PtSi2 (space group Cmce, orthorhombic) was studied in r2SCAN, where its E_form equals -0.33 eV atom⁻¹.
Within r2SCAN+rVV10, CdIn2Se4 (space group P4122, tetragonal) is found to have a calculated energy gap of 0.08 eV. Experiment gives CdIn2Se4 (α, P-42m) a band gap of 1.55 eV (indirect, photoconductivity).
tetragonal spinel CuMn2O4 was studied in r2SCAN, where its E_form equals -1.71 eV atom⁻¹.
beta-V2O5 (space group P21/m) was studied in r2SCAN+U+rVV10, where its shear modulus G equals 57 GPa and its E-modulus equals 141 GPa.
the ZnIn4Al2SiP8 (101) surface (space group P2, monoclinic) was studied in r2SCAN+rVV10 (remark: may be polar), where its surface formation energy equals 1.00 J/m2.
K2Ba3O4 (space group R-3m, rhombohedral) was studied in HSE06, where its calculated energy gap equals 3.55 eV.
Within r2SCAN, W5ReSi12 (space group Cmmm, orthorhombic) is found to have a net magnetization of 0.00 μB per atom.
The (013) surface of K2CuVSe4 (space group Fddd) was studied in r2SCAN+rVV10, where its surface formation energy equals 0.30 J/m2.
LiMgVO4 (space group Cmcm, orthorhombic) was studied in r2SCAN+rVV10, where its calculated energy gap equals 3.77 eV. In the lab, LiMgVO4 (Cmcm) shows a band gap of 3.43 eV (powder, UV-Vis diffuse reflectance).
MgAl2GeSb4 (space group I-42m, tetragonal) was studied in HSE06 with spin-orbit coupling, where its difference between the direct and fundamental band gaps (HSE06+SOC) equals 0.46 eV and its decrease in the HSE06 bandgap on including SOC equals 0.21 eV.
NiTe3 (space group C2/m) was studied in r2SCAN+rVV10, where its shear modulus G equals 23 GPa and its E-modulus equals 61 GPa.
Within r2SCAN, Ce11BiO24 (space group P-3m1) (remark: the magnetic order is undecided) is found to have a net magnetization of 0.03 μB per atom.
Within r2SCAN, BaSc6Te8 (space group P2/m, monoclinic) is found to have an E_form of -1.44 eV atom⁻¹.
La2Pd2O5 (space group P42/m) was studied in HSE06, where its E_form equals -2.28 eV atom⁻¹.
Within RPBE, the La2PbBi (001) surface (space group I41/amd, tetragonal) (remark: on the La side of (001), next to La and Pb, at a higher saddle than the lowest, with the bond at 2.10 Å) is found to have a RPBE transition-state energy for N2 dissociation of 1.14 eV.
Within HSE06, YWSbO6 (space group P212121, orthorhombic) is found to have a volume of 14.1 Å³/atom.